Computed values

Compound	Space group	Case	Functional	Remark	Result	experiment
chalcopyrite ZGP	I-42d	rhenium substituting for germanium (Re(Ge)), 1 in 8	r2SCAN0	doubtful	theoretical widest gap near the Fermi level 1.423 eV	undoped ZnGeP2 (I-42d): band gap = 2.2 eV
Ta2Nb3C2N3	P3m1	neutral N vacancy (site 2 of 3), 40-atom cell, from the pure elements	PBEsol	-	formation energy 4.00 eV	-
Ca2PdZn3Al4	P-4m2	neutral aluminum vacancy (V(Al)) (site 1 of 3), 30-atom cell	r2SCAN+SOC	-	density of states within about 0.4 eV of the Fermi level 0.463 states/eV per atom	-
Sr2ScNbO6	P21/c	-	PBEsol	-	volume 12.9 Å³ per atom	-
KAuS3	C2/c	Cs substituting for K, 1 in 6	PBEsol	-	substitution energy -0.20 eV	-
WMoS4	Cm	-	r2SCAN+D3(BJ)	-	volume 17.9 Å³ per atom	-
ZrTiTe4	P2/m	copper substituting for titanium (Cu(Ti)), 1 in 4	LDA	-	density of states within about 0.4 eV of the Fermi level 0.499 states/eV per atom	-
La3Co2Si2N3(100) slab	I4/mmm	7.5 Å film	PBEsol	-	work function 2.93 eV	-
quaternary Heusler MnRhCoSn	-	-	PBEsol	-	formation energy -0.22 eV per atom	-
ZrTi4Co	P4/mmm	(110) surface, 6.3 Å film	PBEsol	-	work function 3.98 eV	-
NiAs-type scandium monotelluride	-	-	MACE-MPA-0 (machine-learned potential)	-	formation energy -1.20 eV per atom	-
SnSiO3	Cmcm	-	rev-vdW-DF2	-	formation energy -2.05 eV per atom	-
Y2VIr3	R-3m	neutral vanadium vacancy (Vac(V)), 24-atom cell, from the pure elements	PBEsol	-	formation energy 2.17 eV	-
Sc2Pd5Au5	C2/m	zinc substituting for gold (Zn(Au)) (next to 4 Au, 6 Pd and 2 Sc), 1 in 15	r²SCAN	-	density of states within about 0.4 eV of the Fermi level 0.305 states/eV per atom	-
SnSi4Ge4C	P1	-	GFN1-xTB (tight binding)	-	volume 20.7 Å³ per atom	-
gray As	R-3m	-	r2SCAN+D4	-	volume 21.8 Å³ per atom	volume = 21.53 Å³/atom (diffraction)
mercury polonide (HgPo)	P3121	(10-10) surface plane, 5.3 Å film	r²SCAN	-	surface energy 0.31 J/m²	-
ZrSn4S10	C2/m	isolated sheet, 2 layers	HSE06+D3(BJ)	-	electron affinity 5.48 eV	-
La2Sc3(11-20) slab	R-3m	3.4 Å film	r²SCAN	-	surface energy 1.07 J/m²	-
PtPd2Ge4	R-3m	gold substituting for platinum (Au(Pt)), 1 in 4	PBEsol	-	substitution energy 0.92 eV	-
molybdenum monoarsenide (MoAs)	P-6m2	(11-20) surface plane, 5.0 Å film	PBEsol	-	work function 4.63 eV	-
wolframite-type scandium tantalate(110) slab	P2/c	11.0 Å film	PBEsol	-	ionization energy 6.57 eV	-
Ba2TiSe4(100) slab	I4/mmm	7.4 Å film	r2SCAN+SOC	doubtful: it includes the strain energy of another functional's geometry	surface energy 0.49 J/m²	-
InAl3P2Sb2(11-20) slab	R3m	10.5 Å film	HSE06	-	theoretical smallest direct gap 1.630 eV	-